First-principles data

Fe₃Pt₄Ni in No. 139 / DFT-r2SCAN / volume 13.7 Å³ per atom
RuN2 in Pnnm / DFT-r2SCAN / volume 9.0 Å³ per atom
Ti₄AlGaO₂ in No. 164, m/n superlattice, m = 2, n = 2 / DFT-r2SCAN / volume 12.7 Å³ per atom
NbSeS in No. 156, m/n superlattice, m = 3, n = 3 / r2SCAN+D3(BJ) / volume 20.7 Å³ per atom
Sr₂Mg₂BiSb in No. 107, m/n superlattice, m = 1, n = 1 / SOGGA / volume 29.4 Å³ per atom
In4HgSeTe2 in P2/m / DFT-PBEsol / volume 27.1 Å³ per atom
Nb₂Co₄AlGa in No. 123, m/n superlattice, m = 1, n = 1 / MACE-MPA-0 (machine-learned potential) / volume 13.0 Å³ per atom
Ti2Si in P4/nmm / DFT (LDA) / volume 14.9 Å³ per atom
Ga₂S₂Te in No. 109 / DFT (LDA) / volume 24.4 Å³ per atom
Ir₃SiGe in No. 13, m/n superlattice, m = 2, n = 2 / DFT-PBEsol / volume 14.6 Å³ per atom
Ti2W4MnCo in P21/m, 2 + 2 superlattice / MACE-MPA-0 (machine-learned potential) / volume 14.9 Å³ per atom
Zr₂NbVC₂N₂ in No. 25, m/n superlattice, m = 1, n = 1 / HSE03+SOC / volume 11.0 Å³ per atom
Zr₂Co₂Ni in No. 71 / EAM (force field) / volume 15.1 Å³ per atom
IrRh2Al3 in P4/mmm / DFT-r2SCAN / volume 13.3 Å³ per atom
fluorite-type SnO₂ in No. 225 / MS-PBEl / volume 11.1 Å³ per atom; vs experimental value: SnO2 (P42/mnm): volume = 11.91 Å³/atom (diffraction)
Cu2InAlS2TeSe in P1, 1 + 1 superlattice / DFT-PBEsol / volume 22.1 Å³ per atom
La₂PdPtGe₄ in No. 12, m/n superlattice, m = 2, n = 2 / DFT-PBEsol / volume 20.6 Å³ per atom
Pb₂SeS in No. 129, m/n superlattice, m = 2, n = 2 / DFT-PBEsol / volume 27.1 Å³ per atom
ZrTiSiGe in Pmmm, 1 + 1 superlattice / LAK / volume 17.5 Å³ per atom
Ti6TeS in C2/m, 2 + 2 superlattice / r2SCAN+SOC / volume 16.7 Å³ per atom
IrGeP in No. 31 / r2SCAN0 / volume 15.6 Å³ per atom
Sr₂BiBr in No. 166 / PBEsol+D3 / volume 34.9 Å³ per atom
Co8N in Fm-3m / DFT-PBEsol / volume 9.9 Å³ per atom
Ta2Ti2WRu3 in P4mm, 2 + 2 superlattice / PET-MAD-S 1.6 (machine-learned potential) / volume 15.6 Å³ per atom
Ag₂ScAlO₄ in No. 10, m/n superlattice, m = 1, n = 1 / HISS / volume 12.3 Å³ per atom
VMoB₃ in No. 12, m/n superlattice, m = 2, n = 2 / DFT-r2SCAN / volume 8.8 Å³ per atom
TaNbCrMoC₂ in No. 156, m/n superlattice, m = 2, n = 2 / DFT-PBEsol / volume 12.3 Å³ per atom
TiTaV₂Ge₂ in No. 99 / DFT-r2SCAN / volume 15.1 Å³ per atom
BaAuP in I-4m2 / SevenNet-l3i5 (machine-learned potential) / volume 26.6 Å³ per atom
HgCdSTe in No. 160 / DFT-PBEsol / volume 29.5 Å³ per atom
Pd₂AlGa in No. 123, m/n superlattice, m = 2, n = 2 / DFT-PBEsol / volume 14.2 Å³ per atom
SrNiPdGaSi in No. 28, m/n superlattice, m = 2, n = 2 / DFT-PBEsol / volume 17.5 Å³ per atom